Computed values

According to rev-vdW-DF2, HgTaS$_2$ (mercury tantalum sulfide) [P6$_3$/mmc] has a net spin moment of 0.00 μB per atom.
At the r2SCAN meta-GGA level, a (310) slab of Li$_2$Ga intermetallic [Cmcm] shows a specific surface energy of 0.72 J/m².
At the r2SCAN meta-GGA level, BaCd2Sb2 [P-3m1] shows a largest eigenvalue of κ$_{lat}$ (r2SCAN, phonon BTE, T = 300 K) of 2.96 W m-1 K-1.
According to r2SCAN meta-GGA, BaPbV$_2$O$_7$ (barium lead vanadium oxide) [Pc] has a r2SCAN-calculated ε$_{inf}$ of 4.06.
At the r2SCAN meta-GGA level, TiSi$_{15}$C$_{16}$ (11$\bar{2}$0) [P3m1] shows an ionization potential (IP) of 5.21 eV.
According to HSE06 with spin-orbit coupling where it matters, SrDy$_2$O$_4$ (strontium dysprosium oxide) [Pnma] (remark: without spin-orbit coupling) has an effective mass of electrons of 0.75 mₑ.
At the r2SCAN meta-GGA level, cubic double perovskite barium magnesium tungstate shows a cell volume per atom of 13.3 Å³ per atom. Experiment gives it a volume of 13.35 Å³/atom (diffraction).
According to HSE06 hybrid DFT, LiMoO$_2$ (lithium molybdenum oxide) [P$\bar{1}$] has a calculated E$_g$ of 1.67 eV.